Simulation summary

[r2SCAN] Ni₂FeGd [R3̄m]: cell volume per atom = 15.0 Å³ per atom
[r²SCAN+U] Cu₂Lu₂O₅ [Pna2₁]: cell volume per atom = 12.5 Å³ per atom; vs expt.: volume = 12.50 Å³/atom (diffraction)